First-principles data

tetragonal BrCdCl2K (P4/mmm) | PET-OMat-S (machine-learned potential) | mean atomic volume 31 Å^3/atom
tetragonal Cu2IrRh (P4mm) | HSE06 (remark: without LO-TO splitting) | highest Γ-point phonon frequency 252 cm⁻¹
trigonal Al2Cd2S2Se3 (P-3m1) | HSE06+D3 (remark: without LO-TO splitting) | highest Γ-point phonon frequency 574 cm⁻¹
tetragonal LaSc2Zn (P4mm) | PBEsol | bulk modulus 52 GPa
zincblende zinc sulphide, shear strain of +3% between the [110] and [001] directions | PBEsol (remark: without LO-TO splitting) | highest Γ-point phonon frequency 282 cm⁻¹ [observed: unstrained ZnS (F-43m): highest zone-centre phonon 277.5 cm⁻¹ (16 K, Raman scattering)]
orthorhombic AlCo2La2 (Immm) | MS-B86bl | formation enthalpy -0.2 eV/atom
monoclinic HfO6Sn2 (Cm) | HSE06 | theoretical VBM–CBM gap 3.7 eV
β-tin nitride (P6_3/m) | PET-MAD-S 1.6 (machine-learned potential) | bulk modulus 117 GPa [observed: Sn3N4 (γ, spinel, Fd-3m): bulk modulus 149 GPa (equation of state)]
orthorhombic HfPt5 (Cmmm) | SCAN+rVV10 | density of states N(E) averaged over approximately E_F ± 0.2 eV 0.710 states/eV per atom
tetragonal GeTaTi (I4/mmm) | SevenNet-l3i5 (machine-learned potential) | mean atomic volume 16 Å^3/atom
tetragonal ordered Ge0.25Si0.75 (P-4m2), at a pressure of 0.5 GPa | LDA | mean atomic volume 20 Å^3/atom
tetragonal FeOPdTe (P4/nmm) | r2SCAN (remark: doubtful: it relaxed to a cell whose proportions differ from the given one's by over 8%) | total magnetic moment per atom 1.1 μ_B/atom